First-principles data

[r²SCAN+rVV10 with independent particles and G0W0's gap, at long wavelengths] β-GaS (P63/mmc, hexagonal), geometry from r2SCAN plus rVV10 nonlocal correlation: refractive index = 2.43, birefringence = 0.0495; vs observed: refractive index = 2.715 (at 633 nm)
[DFT (PBEsol)] chalcopyrite CdSnP2 (I-42d) (remark: of the electrons alone, at long wavelengths): refractive index = 3.64, birefringence = 0.0864; vs observed: refractive index = 3.1 (chalcopyrite, at 1600 nm)
[RPBE] cubic BAs (F-43m) (remark: of the electrons alone, at long wavelengths): refractive index = 3.15, birefringence = 0.000; vs observed: refractive index = 3.04 (zincblende, at 908 nm)
[hybrid DFT (HSE06)] orthoferrite FeTbO3, r2SCAN-D4 optimized structure (remark: on the structure from r²SCAN+D4, of the electrons alone, at long wavelengths): refractive index = 2.24, birefringence = 0.0477
[hybrid DFT (HSE06)] orthorhombic CuGeO3, structure relaxed at the r²SCAN level (remark: on the structure from r²SCAN, of the electrons alone, at long wavelengths): refractive index = 1.84, birefringence = 0.166
[hybrid DFT (HSE06)] monazite LaPO4 (remark: of the electrons alone, at long wavelengths): refractive index = 1.78, birefringence = 0.0589; vs observed: refractive index = 1.787 (monazite, at 589 nm, middle principal value)
[DFT (r2SCAN)] Ta2MgO6 (P42/mnm, tetragonal), r2SCAN-D4 optimized structure (remark: of the electrons alone, at long wavelengths): refractive index = 2.16, birefringence = 0.0982; vs observed: refractive index = 2.18 (along c, direct focusing in a polarizing microscope)
[HSE06+D3] rutile (TiO2) (remark: of the electrons alone, at long wavelengths): refractive index = 2.45, birefringence = 0.198; vs observed: refractive index = 2.76 (rutile, powder), size of the birefringence = 0.287 (rutile, mean value)
[r²SCAN0] rock salt NaBr (remark: of the electrons alone, at long wavelengths): refractive index = 1.62, birefringence = 0.000; vs observed: refractive index = 1.615 (n infinity, electronic long-wavelength limit)
[r²SCAN with independent particles and HSE06's gap] scheelite-type WEuO4, structure relaxed at the r²SCAN level (remark: at long wavelengths): refractive index = 2.44, birefringence = 0.112
[PBE0] scheelite-type BaWO4 (I41/a) (remark: of the electrons alone, at long wavelengths): refractive index = 1.77, birefringence = 0.00244; vs observed: refractive index = 1.84
[r²SCAN+D3] chalcopyrite-type ZnSiP2 (remark: of the electrons alone, at long wavelengths): refractive index = 3.08, birefringence = 0.0142; vs observed: refractive index = 3.31 (at 600 nm, in the basal plane, 300 K), size of the birefringence = 0.007 (at 2066 nm, 300 K)
[PBE0] ZnEr2BaO5 (Pnma, orthorhombic) (remark: of the electrons alone, at long wavelengths): refractive index = 1.99, birefringence = 0.0150
[DFT (PBEsol)] Li2GeO3 (Cmc21, orthorhombic), structure relaxed at the r²SCAN level (remark: on the structure from r²SCAN, of the electrons alone, at long wavelengths): refractive index = 1.75, birefringence = 0.0445; vs observed: refractive index = 1.73 (orthorhombic, at 589 nm, single value)
[B3LYP] B1 KBr (remark: of the electrons alone, at long wavelengths): refractive index = 1.54, birefringence = 0.000; vs observed: refractive index = 1.54 (infrared window material)
[revPBE] BiTeI (P3m1) (remark: it relaxed far from the starting structure; of the electrons alone, at long wavelengths): refractive index = 2.58, birefringence = 1.33